Calculated properties

Crystal, Symmetry, Case, Theory, Remark, Result, experimental value
VBr2I, Ama2, spins parallel, rev-vdW-DF2, -, net moment 0.50 μB/atom, -
Co6Ga5Al, Cmmm, -, r2SCAN meta-GGA, -, calculated band gap 0.00 eV, -
AuIn2, Fm-3m, -1.5% uniaxial strain along [111], PET-MAD-S 1.6 (machine-learned potential), -, volume 23.6 Å³/atom, unstrained AuIn2 (Fm-3m): volume = 22.91 Å³/atom (diffraction)
Ga6MoNb, P4/mmm, -, r2SCAN meta-GGA, -, density of states within about 0.2 eV of the Fermi level 0.184 states/eV per atom; spin polarisation near the Fermi level 54.89 %; shear modulus (Hill average) 83.26 GPa; Young's modulus (Hill average) 208.4 GPa; elastic constant C11 226.5 GPa; elastic constant C12 132.8 GPa, -
4H-Ag, P63/mmc, -2% uniaxial strain along [11-20], MEAM (force field), -, volume 16.8 Å³/atom, unstrained Ag (P63/mmc): volume = 18.04 Å³/atom (diffraction)
Hf2ZrGeO8, I-42m, -, GGA-PBEsol, -, energy of formation -3.15 eV/atom, -
Mo2ReS8V, Imm2, -, r2SCAN+D3(BJ), -, longest distance from Re to its first shell of neighbours 2.374 Å, -
Se4SiZn2, Fd-3m, on the lattice of Ni2SiSe4, HSE06 hybrid DFT, -, calculated smallest direct gap 0.837 eV, -
ordered Al0.5In0.5P0.25As0.25Sb0.5, Amm2, -, r2SCAN meta-GGA, -, volume 28.0 Å³/atom, -
yttrium(III) bromide, P6_3/m, on the lattice of CeBr3, r2SCAN meta-GGA, -, elastic constant C44 20.50 GPa, -
In7Pb5, Pmm2, -, SOGGA11, -, density of states within about 0.4 eV of the Fermi level 0.483 states/eV per atom, -
HfSe6Ti2, C2/m, -, MS2, doubtful: the gap is so narrow that the bands may be crossed or inverted, calculated smallest direct gap 0.289 eV, -
chalcopyrite cadmium germanium diarsenide, -, -, r2SCAN meta-GGA, -, lattice constant a 5.984 Å; lattice constant c 11.31 Å; density 5.494 g/cm³; mean distance to the nearest neighbour 2.498 Å; shortest distance from Cd to its first shell of neighbours 2.649 Å; longest distance from Cd to its first shell of neighbours 2.649 Å, "a = 5.943, c = 11.217 Å (chalcopyrite, 298 K), density = 5.6 g/cm³ (chalcopyrite, pycnometric)"
ordered Mg0.2Hg0.4Zn0.4Se, I-4m2, -, HSE06 hybrid DFT, -, lattice constant a 4.193 Å; lattice constant c 29.81 Å; density 6.027 g/cm³; mean distance to the nearest neighbour 2.547 Å, -
LiFeC2O6, R-3, -, HSEsol, not the ground state, largest spin moment on one atom 4.221 μB, -
ordered Rb0.5K0.5CO, Cmcm, -1.5% uniaxial strain along [010], HSE06 hybrid DFT, -, lattice constant a 5.776 Å; lattice constant b 12.77 Å; lattice constant c 5.769 Å; density 2.818 g/cm³; mean distance to the nearest neighbour 1.731 Å; shortest distance from O to its first shell of neighbours 1.295 Å, -